orthorhombic Sc3KS5 (space group Pnma) / r2SCAN+rVV10 / V/N: 22.9 Å3/atom
orthorhombic Al2MgSiC3 (space group Pmn21) / DFT (r2SCAN) / V/N: 11.0 Å3/atom
trigonal Nb2TaK3O9 (space group P-3) / hybrid DFT (HSE06) / V/N: 15.3 Å3/atom
rhombohedral Ir2BaO6 (space group R3) / DFT (r2SCAN) / V/N: 15.5 Å3/atom
Sr2Zr5N8 (space group Cm) / DFT (r2SCAN) / V/N: 14.7 Å3/atom
orthorhombic K2La(NO3)5·2H2O (space group Fdd2) / DFT (r2SCAN) / V/N: 12.8 Å3/atom
millerite (NiS) (space group R3m) / DFT (r2SCAN) / V/N: 13.9 Å3/atom [observed: volume = 14.02 Å³/atom (diffraction)]
orthorhombic Y3Si2As (space group Pmmn) / DFT (r2SCAN) / V/N: 22.9 Å3/atom
triclinic Nb2AlLi7O10 (space group P-1) / DFT (r2SCAN) / V/N: 9.0 Å3/atom
orthorhombic MoNbZr4C2N2 (space group Pmma) / DFT (r2SCAN) / V/N: 13.6 Å3/atom
tetragonal SrBaO2 (space group P4/mmm) / DFT (r2SCAN) / V/N: 19.4 Å3/atom
cubic Al2CuNi (space group Fm-3m) / DFT (r2SCAN) / V/N: 12.2 Å3/atom